First-principles data

Task: estimate the PBEsol result for GaMn3 (space group P63/mmc) (at p = 6 GPa) (remark: not the ground state).
Answer: net spin moment 0.73 μB per atom
When GaMn3 (tetragonal D0_22, I4/mmm) at ambient pressure is measured, the saturation moment per atom is 0.25 μB (approximate value).

Q: What does HSE06 give for Al3NiPt2Hf3 (space group P-62m) (ε_[0001] = +0.8%, uniaxial)?
A: The theoretical Eg is 0.00 eV.

Q: What does MS2 give for cubic niobium monocarbide (+1.12% [110]/[001] shear strain)?
A: The strain energy Es is 0.743 meV atom⁻¹ and the stress in shear is 1.940 GPa.

Task: estimate the vdW-DF2 result for K2SrZn2S4 (space group C2/m).
Answer: heat of formation -1.56 eV atom⁻¹

Task: estimate the r²SCAN result for RhCoCl6 (space group R-3) (at p = 12 GPa) (remark: doubtful).
Answer: net spin moment 0.00 μB per atom

Task: estimate the r2SCAN+D3(BJ) result for Sb3InTe6 (space group R3m).
Answer: electronic density of states near the Fermi level (within about 0.4 eV) 0.125 states/eV per atom

Task: estimate the EAM (force field) result for Co4WTa5 (space group P4/mmm) (remark: without LO-TO splitting).
Answer: top zone-centre optical mode 224 cm^-1

Q: What does r2SCAN-L give for Ti2ZrSrO7 (space group C2)?
A: The electron band mass is 2.08 m₀.

Task: estimate the RPA@r2SCAN result for 1T-TaTe2 (space group P-3m1).
Answer: heat of formation -0.39 eV atom⁻¹

Q: What does PBEsol give for SnHg4S2Te3 (space group I4mm)?
A: The average volume per atom is 25.6 Å³ per atom.

Q: What does PBEsol give for GaCu6 (space group R-3m)?
A: The heat of formation is -0.04 eV atom⁻¹.

Q: What does PET-MAD-S 1.6 (machine-learned potential) give for HgGaSe2 (space group I4/mcm) (at 6 GPa)?
A: The average volume per atom is 21.2 Å³ per atom.

Task: estimate the r²SCAN result for SnCo2 (space group P63/mmc).
Answer: density ρ 9.520 g/cc, mean nearest-neighbour (NN) spacing 2.514 angstrom, a-axis lattice constant 4.310 angstrom, cell parameter along the c axis 5.129 angstrom and average nearest-neighbor distance at the 11-coordinate Sn site 2.672 angstrom
In the lab, it shows a = 4.109, c = 5.18 Å (diffraction).

Task: estimate the r²SCAN result for TaTi5 (space group P-62m) (ε_[0001] = -2.4%, uniaxial).
Answer: a-axis lattice constant 5.112 angstrom, cell parameter along the c axis 4.587 angstrom, density ρ 6.722 g/cc, mean nearest-neighbour (NN) spacing 2.855 angstrom, minimum first-shell distance around Ta 2.852 angstrom and maximum first-shell bond length around tantalum 2.952 angstrom

Task: estimate the PET-OMat-S (machine-learned potential) result for ordered Mg0.2Cd0.4Zn0.4O (space group Cm).
Answer: average volume per atom 14.0 Å³ per atom

Task: estimate the PET-OMat-S (machine-learned potential) result for Co2MnGa (space group P4/mmm) (P4/mmm order with 33% unlike pairs).
Answer: ΔE vs. Fm-3m order 63.57 meV atom⁻¹

Task: estimate the PET-MAD-S 1.6 (machine-learned potential) result for ordered AlAs0.8Sb0.2 (space group Imm2).
Answer: bulk elastic modulus 63 GPa

Q: What does HSE06 give for Au3Co3Fe (space group Cm) (ε_[100] = -3%, uniaxial)?
A: The theoretical Eg is 0.00 eV.

Task: estimate the HSE06 result for Cu2Fe3Ir3 (space group Cmmm) (biaxial ε∥ = -2.4%, (001) plane).
Answer: net spin moment 1.58 μB per atom

Task: estimate the r²SCAN result for In2Pd5Sc (space group I4/mmm).
Answer: electronic density of states near the Fermi level (within about 0.2 eV) 0.309 states/eV per atom

Task: estimate the AM05 result for RbCl2 (space group I4/mmm).
Answer: hole effective mass (harmonic mean over directions) 1.321 m₀

Task: estimate the PBEsol result for Bi3RuSc2O9 (space group P-3m1) (on the lattice of Bi3RuFe2O9).
Answer: electronic density of states near the Fermi level (within about 0.4 eV) 0.336 states/eV per atom, electron spin polarization in an energy window around EF -27.35 % and maximum spin magnetic moment on a single atom 0.546 μB

Task: estimate the optB88-vdW+SOC result for CoZr2As2 (space group P63/mmc).
Answer: net spin moment 0.11 μB per atom

Q: What does rVV10 give for SnNbS4 (space group P2/m)?
A: The electronic density of states near the Fermi level (within about 0.2 eV) is 0.464 states/eV per atom.

Q: What does PET-OMat-S (machine-learned potential) give for Al4RhIr2 (space group R-3m)?
A: The heat of formation is -0.90 eV atom⁻¹.

Task: estimate the mTASK result for GST124 (GeSb2Te4) (space group R3m) (uniaxial ε_[11-20] = +2.4%, ε⊥ = 0).
Answer: theoretical Eg 0.27 eV

Task: estimate the WC result for CuLa3 (space group Imm2) (remark: doubtful: it includes the strain energy of another functional's geometry).
Answer: relative energy vs. the Cmcm polymorph 57.95 meV atom⁻¹

Task: estimate the r²SCAN result for Ag2AlH5 (space group P4/mmm).
Answer: density ρ 4.741 g/cc, mean nearest-neighbour (NN) spacing 1.888 angstrom, a-axis lattice constant 5.254 angstrom, cell parameter along the c axis 3.144 angstrom and average nearest-neighbor distance at the 10-coordinate Ag site 2.473 angstrom

Task: estimate the LDA result for Ni7PtSi8 (space group Cm) (remark: doubtful: it includes the strain energy of another functional's geometry).
Answer: heat of formation -0.60 eV atom⁻¹

Task: estimate the r²SCAN result for Ni2NbSi3 (space group R3m).
Answer: electronic density of states near the Fermi level (within about 0.2 eV) 0.430 states/eV per atom

Q: What does BEEF-vdW give for Al3NiAg2Mo2 (space group P4mm)?
A: The average volume per atom is 15.5 Å³ per atom.

Q: What does PBEsol give for β-tungsten?
A: The polycrystalline Poisson's ratio ν (Hill average) is 0.304, the longitudinal wave speed cL in a polycrystal is 5.153 km s⁻¹, the shear sound speed (polycrystalline) is 2.735 km s⁻¹ and the Debye temperature ΘD from the average sound velocity is 361.6 K.
In experiments on W (Im-3m), the transverse speed of sound is 2.873 km/s and the Debye temperature is 384 K (from elastic constants, T to 0 K). In experiments on W (Pm-3n), the longitudinal speed of sound is 4.907 km/s (film, picosecond ultrasonics). In experiments on W (bcc, Im-3m), the Poisson's ratio is 0.28.